TaNb2C3 [P-3m1] was studied in PET-MAD-S 1.6 (machine-learned potential), where its formation energy equals -0.71 eV per atom. As measured, HfGeO4 (I41/a) has a volume of 10.34 Å³/atom (diffraction). HfGeO$_{4}$ [Cmmm] was studied in SevenNet-l3i5 (machine-learned potential), where its volume equals 11.2 Å³ per atom. Within SevenNet-l3i5+D3(BJ) (machine-learned potential), InGa2AlSb4 [Cm] is found to have a formation energy of -0.07 eV per atom. In the lab, In0.5Al0.5P (zincblende random alloy, F-43m) shows a smallest direct gap of 2.6 eV (film, low-temperature optical absorption). Within HSE06@PBE, a (010)-oriented InAlP$_{2}$ surface [Pmc2$_{1}$] (t$_{film}$ = 20.8 Å) (remark: doubtful: the step to a band edge, which was taken from another method's bands, may not hold here) is found to have a computed band gap of 2.11 eV.